Formula & Space group & System & experimental value & Theory & Remark & Volume [Å³/atom] \\
\hline
GeBi$_3$SbSe$_7$ & P3m1 & - & - & rev-vdW-DF2 & - & 27.5 \\
GeSn$_2$C$_3$ & P3m1 & at p = 2 GPa & - & DFT-LDA & - & 14.1 \\
SrAl$_2$Si$_2$ & P$\bar{3}$m1 & at p = 6 GPa & - & PET-OMAD-S (machine-learned potential) & - & 20.3 \\
In$_3$PAsSb & Cm & (001) biaxial strain, ε = +1.5% & - & DFT (PBE) & - & 31.1 \\
NbMo & Cmmm & (001) biaxial strain, ε = -1% & - & MACE-MPA-0 (machine-learned potential) & - & 16.6 \\
Hg$_5$S$_4$Se & Imm2 & - & - & r2SCAN meta-GGA & - & 26.8 \\
2H-SnS2 & P-3m1 & - & - & MACE-MPA-0+D3(BJ) (machine-learned potential) & - & 22.2 \\
Co$_3$NiSi$_8$ & Pmmm & (001) biaxial strain, ε = +3% & - & DFT (PBEsol) & - & 13.0 \\
Ba$_2$AuSbS$_4$ & Pmmm & at p = 1 GPa & - & PET-OMat-S (machine-learned potential) & doubtful: it relaxed to a cell whose proportions differ from the given one's by over 8% & 28.9 \\
HfGeSiO$_6$ & P2 & - & - & PET-OMat-S (machine-learned potential) & - & 18.4 \\
Ru5Si3 & Pbam & -1.2% uniaxial strain along [001] & - & PET-OMat-S (machine-learned potential) & - & 13.1 \\
CrNbN$_2$ & P4/mmm & - & - & DFT (PBEsol) & - & 9.7 \\
Li4NaF5 & I4/mmm & - & - & SevenNet-l3i5 (machine-learned potential) & - & 9.6 \\
WMo$_2$C$_3$ & P$\bar{6}$m2 & - & - & DFT (PBEsol) & - & 10.2 \\
In$_2$Al$_2$BN$_5$ & R3m & at p = 3 GPa & - & PET-OMat-S (machine-learned potential) & - & 11.6 \\
PdNiAg$_2$Sn$_4$ & P$\bar{3}$m1 & - & - & SevenNet-l3i5 (machine-learned potential) & - & 21.5 \\
Ga$_2$ZnO$_4$ & R3m & - & - & DFT (PBE) & - & 11.1 \\
HgZnTe$_2$ & R3m & (11$\bar{2}$0) biaxial strain, ε = +3.6% & - & Stillinger-Weber (force field) & - & 31.9 \\
FeB-type TiSi & Pnma & - & - & DFT-LDA & - & 14.2 \\
Sc$_3$InN$_4$ & R$\bar{3}$m & - & - & DFT (PBE) & - & 11.9 \\
chalcopyrite AgAlS$_2$ & - & - & volume 20.80 Å³/atom (diffraction) & DFT (PBE) & - & 21.6 \\
CrTiSiN & R3m & - & - & MACE-MPA-0 (machine-learned potential) & - & 11.4 \\
InAl$_2$GaP$_3$Sb & P1 & - & - & DFT (PBEsol) & - & 23.5 \\
In$_3$AlGa$_2$P$_6$ & P31m & - & - & SCAN & - & 22.8 \\
KScHf$_2$O$_6$ & Amm2 & at p = 2.5 GPa & - & r2SCAN meta-GGA & - & 13.4 \\
2H-WTe$_2$ & - & - & - & r2SCAN+rVV10 & - & 25.7 \\
Rb$_2$Mg$_8$YLuSb$_8$ & C2/m & - & - & PET-OMAD-S (machine-learned potential) & - & 28.9 \\
Sr2SnZrO6 & I4/m & - & - & DFT (PBEsol) & - & 13.5 \\
PdNi$_3$Ge$_2$Si$_2$ & Pm & ε_[001] = +2%, uniaxial & - & MACE-MPA-0 (machine-learned potential) & - & 13.6 \\
Mn$_6$FeNi$_7$ & P4/mmm & (001) biaxial strain, ε = -3% & - & SevenNet-0 (machine-learned potential) & doubtful: it relaxed to a cell whose proportions differ from the given one's by over 8% & 12.1 \\
L12 Pt3Ga & Pm-3m & +3% uniaxial strain along [001] & unstrained Pt3Ga (P4/mbm): volume 14.76 Å³/atom (diffraction) & revTPSS & - & 14.8 \\
SrPbAsI & Pmm2 & - & - & PET-OMAD-S (machine-learned potential) & - & 45.3 \\